Within r2SCAN+rVV10, Hg2CdZn2Be3Te8 (P-4) is found to have a net magnetic moment μ of 0.00 μ_B/atom.
Within r²SCAN, K8Ba8IrNb7S32 (Pm) is found to have a net magnetic moment μ of 0.00 μ_B/atom.
La3GaHf5Se3S10 (C2/m) was studied in GGA-PBEsol, where its net magnetic moment μ equals 0.00 μ_B/atom.
Zr3Ga2N2 (R-3m) was studied in r²SCAN, where its net magnetic moment μ equals 0.00 μ_B/atom.
(H3O)NH4Ge2Cl6 (R3) was studied in r2SCAN+rVV10, where its net magnetic moment μ equals 0.00 μ_B/atom.
Within r2SCAN+rVV10, ZrSbPS2 (R3m) is found to have a net magnetic moment μ of 0.00 μ_B/atom.
Within r²SCAN, HfTaB4 (Immm) is found to have a net magnetic moment μ of 0.00 μ_B/atom.
NaMg4Ta4WRu2 (P4/mmm) was studied in GGA-PBEsol, where its net magnetic moment μ equals 0.00 μ_B/atom.
LiLaTe2 (R-3m) was studied in r2SCAN+rVV10, where its net magnetic moment μ equals 0.00 μ_B/atom.
Within r²SCAN, LiB6N4 (P-3) (remark: the magnetic order is undecided) is found to have a net magnetic moment μ of 0.01 μ_B/atom.
Within r²SCAN, NbRh4Ga3 (C2/m) is found to have a net magnetic moment μ of 0.00 μ_B/atom.
KTa2Mo2Si8N16 (Amm2) was studied in r²SCAN, where its net magnetic moment μ equals 0.00 μ_B/atom.
TaMoTe (P4/nmm) was studied in optB86b-vdW, where its net magnetic moment μ equals 0.00 μ_B/atom.
Within r²SCAN, Ni7Ir2Al8Si2 (R-3m) is found to have a net magnetic moment μ of 0.00 μ_B/atom.
Within r2SCAN+rVV10, BaCO3 (R3m) is found to have a net magnetic moment μ of 0.00 μ_B/atom.
Within r²SCAN, BaIrO3 (P63cm) is found to have a net magnetic moment μ of 0.03 μ_B/atom. Experimentally, BaIrO3 (9-layer polytype, C2/m) has a saturation moment per atom of 0.006 μB (5 K, magnetisation).
VW4Pb (P4/nmm) was studied in r²SCAN, where its net magnetic moment μ equals 0.00 μ_B/atom.
Within r²SCAN, Ca16Y31CoO64 (R-3m) is found to have a net magnetic moment μ of 0.00 μ_B/atom.
Within r²SCAN, Zr3Hg (Pm-3n) is found to have a net magnetic moment μ of 0.00 μ_B/atom.
Within r²SCAN, Ti4Ge2C3 (P-3m1) is found to have a net magnetic moment μ of 0.00 μ_B/atom.
Within r2SCAN+rVV10, PbO2 (P-3m1) is found to have a net magnetic moment μ of 0.00 μ_B/atom.
Within r2SCAN+rVV10, In2O3 (Pna2_1) is found to have a net magnetic moment μ of 0.00 μ_B/atom.
La2AcWO6Cl3 (P2_1/m) was studied in r2SCAN+rVV10, where its net magnetic moment μ equals 0.00 μ_B/atom.
Within r²SCAN, Dy2Ru2BeSi3 (Amm2) (remark: 4f moments left out) is found to have a net magnetic moment μ of 0.00 μ_B/atom.
YBiO3 (R-3) was studied in r²SCAN, where its net magnetic moment μ equals 0.00 μ_B/atom.
Gd8Ta7WO32 (C2) was studied in r²SCAN (remark: the magnetic order is undecided), where its net magnetic moment μ equals 0.56 μ_B/atom.
SnOF2 (Cmcm) was studied in r2SCAN+rVV10, where its net magnetic moment μ equals 0.00 μ_B/atom.
Y2SiBr2 (P-3m1) was studied in r2SCAN+D4, where its net magnetic moment μ equals 0.00 μ_B/atom.
Within r²SCAN, TlSbO4 (P2_1/c) is found to have a net magnetic moment μ of 0.00 μ_B/atom.
CaY6ThC10 (P2/m) was studied in r²SCAN, where its net magnetic moment μ equals 0.00 μ_B/atom.
Within r2SCAN+rVV10, PdRuSi2Te2 (P21/c) is found to have a net magnetic moment μ of 0.00 μ_B/atom.
Within r²SCAN, Ba4GeSi (P4/mmm) is found to have a net magnetic moment μ of 0.00 μ_B/atom.